Calculations on B3As2Sb (I-4m2) with SCAN yield a volume of 15.1 Å³/atom.
With GFN1-xTB (tight binding), we obtain for trigonal Ge3C (#156) a volume of 19.4 Å³/atom.
Calculations on AgPt (P4/mmm) (1 + 1 superlattice) with HSEsol+SOC yield a volume of 15.6 Å³/atom.
With r2SCAN meta-GGA, we obtain for monoclinic ZnHgMgSe3 (#8) a volume of 26.0 Å³/atom.
With rVV10, we obtain for Ta2MoIr (Fm-3m) a volume of 16.8 Å³/atom.
Calculations on 3R-tantalum(IV) sulfide (-2% strain applied along the [0001] axis) with HSE06+D3(BJ) yield a volume of 17.9 Å³/atom. Experimentally, unstrained TaS2 (Fmm2) has a volume of 35.06 Å³/atom (diffraction).
With PET-OMat-S (machine-learned potential), we obtain for BeCdHgS3 (P3m1) a volume of 22.3 Å³/atom.
With DFT (PBEsol), we obtain for trigonal BiTa2K3O9 (#164) (+1.5% equibiaxial strain in (0001)) a volume of 13.4 Å³/atom.
With r2SCAN+D4+SOC, we obtain for tetragonal CuAlCl4 (copper(I) tetrachloroaluminate) (#82) (remark: doubtful: it relaxed to a cell whose proportions differ from the given one's by over 8%) a volume of 23.8 Å³/atom. Experiment gives CuAlCl4 (Pna21) a volume of 25.06 Å³/atom (293 K, diffraction).
With r2SCAN meta-GGA, we obtain for orthorhombic SnGe2N4 (#74) (+0.5% equibiaxial strain in (010)) a volume of 11.1 Å³/atom.
With CHGNet 0.3.0+D3(BJ) (machine-learned potential), we obtain for monoclinic SO2 (sulphur dioxide) (#4) (1.5 GPa) (remark: doubtful: it relaxed to a cell whose proportions differ from the given one's by over 8%) a volume of 14.5 Å³/atom. When SO2 (Aea2) at ambient pressure is measured, the volume is 18.45 Å³/atom (143 K, diffraction).
Calculations on tetragonal AuZr4 (#139) with SG4 yield a volume of 21.1 Å³/atom.